First-principles data

Rb2US4 in I4/mmm / r²SCAN+rVV10 / volume 31.0 Å³/atom
Cs$_{2}$S$_{2}$O$_{3}$·H$_{2}$O in C2/m, No. 12 / r²SCAN+rVV10 / volume 17.6 Å³/atom
Hf$_{2}$Os$_{4}$Ir$_{2}$B in P4/mmm, No. 123 / r2SCAN meta-GGA / volume 14.5 Å³/atom
Mg$_{2}$B$_{2}$O$_{5}$ (dimagnesium diborate) in P$\bar{1}$, No. 2 / DFT (PBEsol) / volume 9.5 Å³/atom [measured: volume 9.57 Å³/atom (diffraction)]
U4BN3 in R-3m / r2SCAN meta-GGA / volume 15.2 Å³/atom
Cs$_{2}$PdSbP in P2$_{1}$/m, No. 11 / r2SCAN meta-GGA / volume 35.9 Å³/atom
Mn$_{3}$O$_{4}$(OH)$_{2}$ in C2/m, No. 12 / r²SCAN+U+rVV10 / volume 8.8 Å³/atom
LaYCoN$_{3}$ in Imm2, No. 44 / r2SCAN meta-GGA / volume 13.7 Å³/atom
PbPtF$_{6}$ in R$\bar{3}$m, No. 166 / DFT (PBE) / volume 14.5 Å³/atom
NaNiOsO4 in P2/c / r²SCAN+U / volume 12.3 Å³/atom
CuTi$_{2}$O$_{5}$ in Cc, No. 9 / r²SCAN+U / volume 10.2 Å³/atom
Hg2HfF6 in C2/c / r²SCAN+rVV10 / volume 15.6 Å³/atom
EuPdIn$_{4}$ in Cmcm, No. 63 / r2SCAN meta-GGA / volume 23.9 Å³/atom
YbIrAs in P$\bar{6}$2m, No. 189, spin-restricted / r2SCAN meta-GGA / volume 17.9 Å³/atom
Cs$_{4}$S in Pm$\bar{3}$m, No. 221 / DFT (PBE) / volume 72.0 Å³/atom
MoOs$_{6}$Si in P$\bar{6}$m2, No. 187 / r2SCAN meta-GGA / volume 14.1 Å³/atom
Cu$_{2}$ThSe$_{3}$ in Cmcm, No. 63 / HSE06 hybrid DFT / volume 25.6 Å³/atom
Mg$_{2}$ScOsO$_{6}$ in C2/m, No. 12 / r2SCAN meta-GGA / volume 11.5 Å³/atom
La$_{3}$SnSe$_{3}$ in C2, No. 5 / r²SCAN+rVV10 / volume 28.1 Å³/atom
SrRuZn$_{2}$ in R$\bar{3}$m, No. 166, spin-restricted / r2SCAN meta-GGA / volume 19.2 Å³/atom
Zr$_{2}$CoAl$_{3}$ in R$\bar{3}$m, No. 166 / DFT (PBE) / volume 16.6 Å³/atom
Mn$_{2}$FeNbO$_{6}$ in R3, No. 146 / r²SCAN+U / volume 11.3 Å³/atom
KCoF$_{4}$ in Cm, No. 8 / r2SCAN meta-GGA / volume 13.8 Å³/atom
NaV$_{2}$O$_{4}$ in Pmm2, No. 25 / r²SCAN+U / volume 11.8 Å³/atom [measured: NaV2O4 (C2/c): volume 11.58 Å³/atom (293 K, diffraction)]
PbV3O6(PO4) in P1 / r²SCAN+U / volume 14.7 Å³/atom
LaAlCO in P4/nmm, No. 129 / r²SCAN+D4 / volume 17.6 Å³/atom
LaBC$_{8}$ in C2/m, No. 12 / DFT (PBE) / volume 11.8 Å³/atom
LuRu$_{2}$In in Fm$\bar{3}$m, No. 225 / r2SCAN meta-GGA / volume 17.3 Å³/atom
YCo$_{2}$H$_{4}$ in I4$_{1}$/a, No. 88 / r2SCAN meta-GGA / volume 8.2 Å³/atom
LiTi$_{2}$V$_{2}$O$_{6}$ in C2/m, No. 12 / r2SCAN meta-GGA / volume 9.7 Å³/atom
La$_{8}$(CN$_{2}$)$_{11}$I$_{2}$ in Imm2, No. 44 / r²SCAN+rVV10 / volume 15.7 Å³/atom
DyPtSn in P-62m / r2SCAN meta-GGA / volume 21.5 Å³/atom